DFT results

formula; symmetry; case; functional; remark; cell volume per atom [Å³/atom]; observed
ZnZr2N; Cmcm, No. 63; -; GGA-PBEsol; -; 15.2; -
NiMo4Ru; P3m1, No. 156; at 2.5 GPa; SOGGA; -; 14.2; -
tetragonal CHN; I4mm; -; rVV10; doubtful: two programs disagree under rVV10; 12.4; -
Li2CuAsS4; I-42m; -; r2SCAN meta-GGA; -; 19.2; -
CuAg3Br8; R-3m, No. 166; at 1 GPa; r2SCAN meta-GGA; -; 25.0; -
tetragonal RhTi; -; -3% uniaxial strain along [001]; TM; -; 14.6; unstrained RhTi (P4/mmm): volume 14.95 Å³/atom (diffraction)
HgCdZn3SeTe4; Pm, No. 6; +1.5% uniaxial strain along [010]; GGA-PBEsol; -; 29.4; -
BeZn3Te4; I-42m; -; r2SCAN meta-GGA; -; 26.8; -
ZnCN2; P63/mmc; -; r2SCAN-L; -; 10.7; ZnCN2 (I-42d): volume 13.16 Å³/atom (293 K, diffraction)
Cr3C2; Cmcm, No. 63; -; MACE-MPA-0 (machine-learned potential); -; 8.7; Cr3C2 (Pnma): volume 8.98 Å³/atom (diffraction)
NbMgSr2O6; C2/m, No. 12; -; PET-OMat-S (machine-learned potential); -; 13.3; -
FeV; P4/mmm, No. 123; -; DFT-LDA; -; 11.1; FeV (Pm-3m): volume 12.32 Å³/atom (diffraction)
P2-CoNaO2; -; -; GGA-PBEsol; -; 9.4; -
SnBe2GePAs3; P1, No. 1; -; GGA-PBEsol; -; 20.2; -
SnCdCu2SeTe3; Cm, No. 8; -; r2SCAN meta-GGA; -; 28.8; -
Hf3SbN; Pm-3m; -; r2SCAN+rVV10; -; 17.5; -
RhLi3O4; I4/mmm, No. 139; -; GGA-PBEsol; -; 10.2; -
PdRhSrO6; P312, No. 149; -; GGA-PBEsol; -; 13.6; -
Ga7P6Sb; R3m, No. 160; -; PET-OMat-S (machine-learned potential); -; 22.0; -
Si6H14O5; C2, No. 5; at 3 GPa; r2SCAN+D3(BJ); -; 10.0; -
Pt3CoCu6Al2; Cm; -; SevenNet-0 (machine-learned potential); -; 13.3; -
Ta2Se; P4/nmm, No. 129; -; rVV10; -; 19.8; volume 18.67 Å³/atom (diffraction)
Pb3SnS3Se; R3m; -; GGA-PBEsol; -; 25.8; -
Mg2Ge2SbPAs2; P1, No. 1; -; SevenNet-0 (machine-learned potential); -; 26.1; -